First-principles data

Q: What does HSE06 give for tetragonal RbFeZnAs₂ (I4̄m2, #119)?
A: The calculated E_g^dir is 1.09 eV.

Q: What does r2SCAN give for rhombohedral Mg₃Ti₅C₂O₄ (R3m, #160)?
A: The crystallographic density D_x is 4.34 g/cc, the energy of cohesion is 5.92 eV per atom and the Fermi-level density of states is 0.205 per eV per atom.

Task: estimate the r2SCAN result for orthorhombic RbPd₂PbBi (Cmcm, #63) (no spin).
Answer: enthalpy of formation -0.31 eV per atom

Task: estimate the vdW-DF3-opt2 result for trigonal SnBiAsTe (P3̄m1, #164).
Answer: total magnetic moment per atom 0.00 Bohr magnetons per atom

Q: What does r2SCAN give for tetragonal LaNi₂Sb₂ (P4/nmm, #129)?
A: The enthalpy of formation is -0.73 eV per atom.

Task: estimate the r2SCAN+rVV10 result for monoclinic Ag₂ZnCl₆ (C2, #5).
Answer: lowest plasma energy E_p over electric-field directions 0.18 eV, solar absorptance α_s (flat surface) 65 %, Q_LSP (−ε′/ε″) at 633 nm 0.00, R(633 nm) 40 % and polarised reflectance contrast ΔR at 633 nm 71 points

Q: What does PBE give for rhombohedral cesium dichloroiodide (CsICl₂) (R3̄m, #166)?
A: The V/N is 39.1 A^3/atom.
In experiments on it, the volume is 35.27 Å³/atom (diffraction).

Q: What does the Wannier-Mott model (on r2SCAN's masses and permittivity) give for cubic Li₂MgGe (F4̄3m, #216)?
A: The effective Bohr radius of the Mott-Wannier exciton is 95.3 angstrom and the Wannier-Mott exciton binding energy is 0.005 eV.

Task: estimate the DD-r2SCANH with spin-orbit coupling result for monoclinic CaGa₂SiO₆ (C2, #5).
Answer: DD-r2SCANH minimum direct gap minus fundamental gap 0.18 eV

Q: What does r2SCAN give for ZnHfF6 (R-3)?
A: The calculated bandgap energy is 6.89 eV.

Q: What does r2SCAN give for monoclinic Na₂Be₃O₄ (C2, #5)?
A: The crystallographic density D_x is 2.79 g/cc and the energy of cohesion is 5.20 eV per atom.

Task: estimate the r2SCAN, averaged at 300 K result for cubic HgSi₂O₄ (F4̄3m, #216).
Answer: mean hole effective mass m_h* 2.41 m_e